At the DFT-r2SCAN level, the (001) surface of Sr2TmSbO6 [P21/c] (ending in O over 2 Sr, from the bulk band edges) (remark: 4f levels left out) shows an ionization energy of 4.6 eV.

According to DFT-r2SCAN, MnP-type RhSb has a V/N of 19 Å^3/atom. Experimentally, it has a volume of 18.23 Å³/atom (diffraction).